PET-OMat-S (machine-learned potential) predicts that VNi₅ [C2/m] (uniaxial strain ∥ [001]: +1%) (remark: without LO-TO splitting) has a highest optical phonon frequency at Γ of 273 cm⁻¹. HSE06 hybrid DFT gives LaScGa₂ [P4/mmm] (uniaxially strained by +1% along [001], zero transverse strain) (remark: without LO-TO splitting) a highest optical phonon frequency at Γ of 201 cm⁻¹. MACE-MPA-0 (machine-learned potential) predicts that Ca₂NiPdIn₄ [Amm2] (remark: without LO-TO splitting) has a highest optical phonon frequency at Γ of 165 cm⁻¹. PET-MAD-S 1.6 (machine-learned potential) gives ScInTeS₅ [P1] (remark: without LO-TO splitting) a highest optical phonon frequency at Γ of 377 cm⁻¹. DFT (PBEsol) gives YSi₂TaS₈ [I-4m2] (remark: without LO-TO splitting) a highest optical phonon frequency at Γ of 605 cm⁻¹. DFT (PBEsol) predicts that wurtzite ZnTe (remark: without LO-TO splitting) has a highest optical phonon frequency at Γ of 184 cm⁻¹. In the lab, ZnTe (F-43m) shows a highest zone-centre phonon of 176.8 cm⁻¹ (inelastic neutron scattering at room temperature). DFT (PBEsol) gives Au₂InPd₂Sb [P-4m2] (remark: without LO-TO splitting) a highest optical phonon frequency at Γ of 181 cm⁻¹. rev-vdW-DF2 gives AgHg2InSe4 [I-42m] (-3% biaxial strain in the (001) plane) (remark: without LO-TO splitting) a highest optical phonon frequency at Γ of 198 cm⁻¹. SevenNet-0 (machine-learned potential) predicts that CoPt₈ [I4/mmm] ((001) in-plane biaxial strain of -0.75%) (remark: without LO-TO splitting) has a highest optical phonon frequency at Γ of 153 cm⁻¹. PET-OMAD-S (machine-learned potential) gives SnPtTe₄ [Imma] (remark: without LO-TO splitting) a highest optical phonon frequency at Γ of 178 cm⁻¹. r2SCAN meta-GGA predicts that rocksalt CaO [Fm-3m] (uniaxial strain ∥ [110]: -1.5%) (remark: without LO-TO splitting) has a highest optical phonon frequency at Γ of 306 cm⁻¹. Experimentally, unstrained CaO (Fm-3m) has a highest zone-centre phonon of 295 cm⁻¹ (infrared dielectric response). DFT (PBEsol) predicts that AgCo₄Sn [F-43m] (remark: without LO-TO splitting) has a highest optical phonon frequency at Γ of 348 cm⁻¹. r2SCAN meta-GGA predicts that ordered BeCdS₀.₅Te₁.₅ [P-4m2] (remark: without LO-TO splitting) has a highest optical phonon frequency at Γ of 469 cm⁻¹. PET-OMAD-S (machine-learned potential) predicts that In₄BSb₅ [Imm2] ((001) in-plane biaxial strain of +0.5%) (remark: without LO-TO splitting) has a highest optical phonon frequency at Γ of 517 cm⁻¹. MACE-MPA-0 (machine-learned potential) gives La₆N₄SO [C2/m] (remark: without LO-TO splitting) a highest optical phonon frequency at Γ of 349 cm⁻¹. r2SCAN meta-GGA predicts that φ-AgIn₂ [I4/mcm] ((001) in-plane biaxial strain of -1%) (remark: without LO-TO splitting) has a highest optical phonon frequency at Γ of 162 cm⁻¹.